Computed values

At the rev-vdW-DF2 level, InHO (P-1) shows an E_form of -0.8 eV/atom.
According to r2SCAN meta-GGA, YTa3O9 (Pnma) (remark: without LO-TO splitting) has a highest-frequency Γ mode without LO–TO splitting of 910 cm^-1.
According to DFT (PBEsol), BaTiSb2 (Cmcm) has an E_form of -0.7 eV/atom.
At the rev-vdW-DF2 level, SbNSe (P2_1/c) (under biaxial strain of +2% in the (001) plane) shows a volume of 32 Å³ per atom.
At the r2SCAN meta-GGA level, Eu3HgSTe3 (R3m) (under biaxial strain of +2% in the (11-20) plane) shows a volume of 32 Å³ per atom.
According to r2SCAN meta-GGA, BiGaTeO6 (P312) has a calculated energy band gap of 2.8 eV. Experiment gives it a band gap of 3.49 eV (298 K, UV-vis diffuse reflectance).
According to DFT (PBEsol), Ti4Nb5 (P-3m1) has a volume of 17 Å³ per atom.
At the rev-vdW-DF2 level, P2S2Se (R-3m) shows a volume of 19 Å³ per atom.